Computed values

r2SCAN run on monoclinic AlSc6InN8 (space group #12) finished: atomic volume = 11.3 A^3/atom
HSE06 run on Zr2Ru3PdSi2Ge (space group Amm2) finished: atomic volume = 15.3 A^3/atom
MACE-MPA-0 (machine-learned potential) run on orthorhombic FePtNi14 (space group #38), -0.75% (100) biaxial strain finished: atomic volume = 11.2 A^3/atom
rVV10 run on monoclinic TaTi2S2Se4 (space group #8) finished: atomic volume = 21.8 A^3/atom
PET-MAD-S 1.6 (machine-learned potential) run on tetragonal Ca2Ir3As4 (space group #99), -1.5% uniaxial strain parallel to [001] finished: atomic volume = 18.9 A^3/atom
r2SCAN run on hexagonal Zr3PtNiAgAl3 (space group #174) finished: atomic volume = 17.4 A^3/atom
PET-OMAD-S (machine-learned potential) run on tetragonal Sn5SSe3Te (space group #107), +1% uniaxial strain parallel to [001] finished: atomic volume = 27.2 A^3/atom
r2SCANh run on tetragonal Ba2HFBr2 (space group #115) finished: atomic volume = 25.4 A^3/atom
r2SCAN run on rhombohedral GeSi4C2 (space group #160) finished: atomic volume = 14.4 A^3/atom
HSE06 run on Al5NPAs3 (space group R3m), at 1.5 GPa finished: atomic volume = 19.4 A^3/atom
SOGGA11 run on hexagonal CeRhIn (space group #189), -1.5% (0001) biaxial strain finished: atomic volume = 21.7 A^3/atom
r2SCAN run on monoclinic ordered Mn8Sn0.5Ge0.5 (space group #12) finished: atomic volume = 11.2 A^3/atom
PET-OMAD-S (machine-learned potential) run on simple cubic Bi finished: atomic volume = 33.3 A^3/atom; vs observed: Bi (R-3m): volume 35.38 Å³/atom (diffraction)
HSE03+SOC run on orthorhombic BaCuSO (space group #47) finished: atomic volume = 20.2 A^3/atom
PBEsol run on trigonal InGaWO6 (space group #163), -0.5% uniaxial strain parallel to [0001] finished: atomic volume = 11.4 A^3/atom
EAM (force field) run on orthorhombic PtNi (space group #59), -2% uniaxial strain parallel to [001] finished: atomic volume = 12.6 A^3/atom
r2SCAN run on tetragonal ZrNH (space group #93) finished: atomic volume = 11.2 A^3/atom
r2SCAN run on tetragonal La3YIn4 (space group #123), +3% uniaxial strain parallel to [100] finished: atomic volume = 29.9 A^3/atom
r2SCAN+rVV10 run on hexagonal Mn6GaGe (space group #187) finished: atomic volume = 13.9 A^3/atom
PBEsol run on orthorhombic CaRuCuSi2 (space group #22), atomic ordering with F222 symmetry finished: atomic volume = 16.1 A^3/atom
r2SCAN run on cubic Mn2CoGe (space group #216), pressurized to 8 GPa (remark: doubtful) finished: atomic volume = 11.5 A^3/atom
r2SCAN+D3(BJ) run on monoclinic Bi3SbSe2Te4 (space group #6) finished: atomic volume = 32.5 A^3/atom
HSE06 run on monoclinic CaAl2O4 (space group #11) finished: atomic volume = 10.3 A^3/atom; vs observed: CaAl2O4 (P21/c): volume 12.73 Å³/atom (diffraction)
PBEsol run on tetragonal VCu2Ge (space group #139), -1% uniaxial strain parallel to [110] finished: atomic volume = 12.7 A^3/atom